ordered Rb0.2K0.8Cl (space group Pmmm, no. 47)
functional: r2SCAN+rVV10
magnetic moment: 0.00 μ_B/atom

Cs2SiI6 (space group Fm-3m)
functional: r2SCAN+rVV10
E_form: -0.97 eV/atom

MgI2O8 (space group C2/c, no. 15)
functional: r2SCAN
magnetic moment: 0.00 μ_B/atom

Cs2LiMnO4 (space group Pmn21, no. 31)
functional: r2SCAN+U
crystal density: 4.50 g cm⁻³
ΔE vs. competing phases: 42 meV atom⁻¹

LuScBe2Ga2 (space group P-6m2, no. 187)
functional: r2SCAN
volume per atom: 16.1 A^3/atom

Zn2FeRuO6 (space group R3, no. 146)
functional: r2SCAN+U
largest local moment: 3.89 μB
μ_0M_s: 0.23 T
magnetic energy difference ΔE = E_other − EFM (lowest-energy other order): -146 meV per magnetic atom

Nb3O6N (space group Imm2)
functional: r2SCAN
magnetic moment: 0.00 μ_B/atom

beta-W-type Nb3In
functional: r2SCAN
magnetic moment: 0.00 μ_B/atom

Na2La2SnSe5 (space group C2/m, no. 12)
functional: r2SCAN+rVV10
calculated band-gap energy: 1.63 eV

Na3Ni4Se8 (space group R-3m, no. 166)
functional: r2SCAN+rVV10
crystal density: 5.12 g cm⁻³
ΔE vs. competing phases: 46 meV atom⁻¹
cohesive energy Ec: 3.56 eV/atom
N(EF): 0.36 per eV per atom

Ba2MgH6 (space group P-3m1, no. 164)
functional: HSE06
calculated minimum direct band gap: 3.97 eV

RhTeCl (space group Pmmn, no. 59)
functional: HSE06
calculated band-gap energy: 0.00 eV
experiment: RhTeCl (Cm): band gap 0.7 eV (295 K, transmission EELS onset)

TaO2Cl (space group Cmcm, no. 63), temperature: 300
functional: Boltzmann equation in PET-MAD, on a structure that the potential relaxed and DFT didn't
average κL at 300 K (MLIP, BTE): 6.05 W/(m K)
directionally averaged lattice thermal conductivity κL of the isotopically pure crystal at 300 K from the phonon BTE with an ML potential: 6.07 W/(m K)
mode-averaged relative phonon linewidth ⟨Γ/ω⟩ (MLFF + BTE, 300 K): 5.1 %
coherence (tunnelling) conductivity normalised to total κL at 300 K (BTE, MLIP force constants): 5 %
4ph share of the total scattering rate of heat-carrying phonons at 300 K (phonon BTE with an ML potential): 13 %
phonon mean free path at 50% cumulative lattice thermal conductivity at 300 K (BTE, machine-learning potential): 17.4 nm

BaSrSF2 (space group P3m1)
functional: HSE06
volume per atom: 22.9 A^3/atom

La2Cu2O5 (space group Pbam)
functional: r2SCAN
crystal density: 7.22 g cm⁻³
ΔE vs. competing phases: 13 meV atom⁻¹
cohesive energy Ec: 5.71 eV/atom

TaNb2S6 (space group P-31m, no. 162)
functional: PBE
volume per atom: 22.2 A^3/atom

KMnFeF6 (space group F-43m, no. 216)
functional: PBE
volume per atom: 14.9 A^3/atom

V3Pd2H3 (space group I4/mmm, no. 139)
functional: PBE
E_form: -0.17 eV/atom

Ba2P (space group P-3m1, no. 164)
functional: r2SCAN+rVV10
volume per atom: 50.1 A^3/atom

Tl3ZnBr5 (space group Pnma, no. 62)
functional: r2SCAN+rVV10
crystal density: 6.19 g cm⁻³
ΔE vs. competing phases: 11 meV atom⁻¹
cohesive energy Ec: 2.78 eV/atom

CsScSiO4 (space group F-43m)
functional: r2SCAN
volume per atom: 20.2 A^3/atom

VF2 (space group I41/amd, no. 141), bands: r2scan
functional: constrained RPA (on r2SCAN's bands without spin)
U_cRPA (frontier d bands): 7.0 eV
constrained-RPA Hund's rule coupling in the frontier d manifold: 0.52 eV
cRPA U/W ratio of the frontier d bands: 4.66
ratio (cost of electron transfer between two ions)/(orbital broadening by hopping): 7.36

delta-TaON
functional: HSE06
calculated band-gap energy: 2.63 eV
experiment: TaON (β): band gap 2.4 eV

KFe2Se3 (space group Cmcm)
functional: HSE06
calculated minimum direct band gap: 2.17 eV